{"formula": "Sn2GeS3", "sg": "P-3m1, trigonal", "xc": "AM05", "elastic constant C44 [GPa]": 58.02, "Poisson's ratio (Hill average)": 0.248, "longitudinal speed of sound in a polycrystal [km/s]": 4.737, "transverse speed of sound in a polycrystal [km/s]": 2.744, "elastic Debye temperature [K]": 320.6}
{"formula": "Al2PAs", "sg": "R3m, rhombohedral", "xc": "SevenNet-l3i5 (machine-learned potential)", "elastic constant C44 [GPa]": 30.84, "Poisson's ratio (Hill average)": 0.301, "Vickers hardness (empirical estimate) [GPa]": 5.381, "longitudinal speed of sound in a polycrystal [km/s]": 6.438, "transverse speed of sound in a polycrystal [km/s]": 3.438, "elastic Debye temperature [K]": 408.0}
{"formula": "Ge5Si7", "sg": "P3m1, trigonal", "xc": "GFN1-xTB (tight binding)", "elastic constant C44 [GPa]": 30.10, "Poisson's ratio (Hill average)": 0.287, "Vickers hardness (empirical estimate) [GPa]": 5.817, "longitudinal speed of sound in a polycrystal [km/s]": 6.174, "transverse speed of sound in a polycrystal [km/s]": 3.375, "elastic Debye temperature [K]": 394.6}
{"formula": "Pt", "sg": "Fm-3m, cubic", "xc": "r2SCAN", "elastic constant C44 [GPa]": 57.97, "experiment": "C44 = 77 GPa (extrapolated to 0 K)"}
{"formula": "InAlN2", "sg": "P3m1, trigonal", "xc": "SevenNet-l3i5 (machine-learned potential)", "elastic constant C44 [GPa]": 58.63, "Poisson's ratio (Hill average)": 0.297, "Vickers hardness (empirical estimate) [GPa]": 10.45, "longitudinal speed of sound in a polycrystal [km/s]": 6.728, "transverse speed of sound in a polycrystal [km/s]": 3.613, "elastic Debye temperature [K]": 507.0}
{"formula": "Cd4SSeTe2", "sg": "R3m, rhombohedral", "xc": "MACE-MPA-0 (machine-learned potential)", "elastic constant C44 [GPa]": 10.92, "Poisson's ratio (Hill average)": 0.348, "longitudinal speed of sound in a polycrystal [km/s]": 3.260, "transverse speed of sound in a polycrystal [km/s]": 1.575, "elastic Debye temperature [K]": 165.2}
{"formula": "HfTi6C2N5", "sg": "R3m, rhombohedral", "xc": "MACE-MPA-0 (machine-learned potential)", "elastic constant C44 [GPa]": 192.1}
{"formula": "Sc4Ga3AlN8", "sg": "P-4, tetragonal", "xc": "PET-MAD-S 1.6 (machine-learned potential)", "elastic constant C44 [GPa]": 85.13, "Poisson's ratio (Hill average)": 0.330, "longitudinal speed of sound in a polycrystal [km/s]": 7.565, "transverse speed of sound in a polycrystal [km/s]": 3.811, "elastic Debye temperature [K]": 544.9}
{"formula": "MgSnN2", "sg": "P3m1, trigonal", "xc": "PET-MAD-S 1.6 (machine-learned potential)", "elastic constant C44 [GPa]": 55.54, "Poisson's ratio (Hill average)": 0.282, "longitudinal speed of sound in a polycrystal [km/s]": 6.477, "transverse speed of sound in a polycrystal [km/s]": 3.569, "elastic Debye temperature [K]": 490.3}
{"formula": "YAlO3", "sg": "R32, rhombohedral", "xc": "MACE-MPA-0+D3(BJ) (machine-learned potential)", "elastic constant C44 [GPa]": 73.96, "Poisson's ratio (Hill average)": 0.311, "longitudinal speed of sound in a polycrystal [km/s]": 7.773, "transverse speed of sound in a polycrystal [km/s]": 4.074, "elastic Debye temperature [K]": 600.9, "experiment": "YAlO3 (Pnma): longitudinal speed of sound = 8.127 km/s (isotropic value from measured K); YAlO3 (perovskite structure, Pnma): transverse speed of sound = 4.57 km/s (polycrystal)"}
{"formula": "InAlAsSb", "sg": "P3m1", "xc": "PBE", "remark": "doubtful", "elastic constant C44 [GPa]": 20.47, "Poisson's ratio (Hill average)": 0.286, "Vickers hardness (empirical estimate) [GPa]": 3.661, "longitudinal speed of sound in a polycrystal [km/s]": 4.149, "transverse speed of sound in a polycrystal [km/s]": 2.270, "elastic Debye temperature [K]": 242.9}
{"formula": "TaVCo2", "sg": "P4/mmm, tetragonal", "xc": "PET-OMat-S (machine-learned potential)", "elastic constant C44 [GPa]": 82.51, "Poisson's ratio (Hill average)": 0.343, "longitudinal speed of sound in a polycrystal [km/s]": 5.015, "transverse speed of sound in a polycrystal [km/s]": 2.454, "elastic Debye temperature [K]": 348.3}
{"formula": "Al2PN", "sg": "P-4m2, tetragonal", "xc": "MACE-MPA-0 (machine-learned potential)", "elastic constant C44 [GPa]": 79.86}
{"formula": "B2NP", "sg": "P-6m2, hexagonal", "xc": "LDA", "remark": "doubtful", "elastic constant C44 [GPa]": 10.04, "Poisson's ratio (Hill average)": 0.276}
{"formula": "Cu2ScAlO4", "sg": "P-3m1, trigonal", "xc": "SevenNet-l3i5+D3(BJ) (machine-learned potential)", "elastic constant C44 [GPa]": 21.93, "Poisson's ratio (Hill average)": 0.354, "longitudinal speed of sound in a polycrystal [km/s]": 6.803, "transverse speed of sound in a polycrystal [km/s]": 3.235, "elastic Debye temperature [K]": 482.5}
{"formula": "Mg2TiSiO6", "sg": "R3", "xc": "SevenNet-0 (machine-learned potential)", "elastic constant C44 [GPa]": 71.07}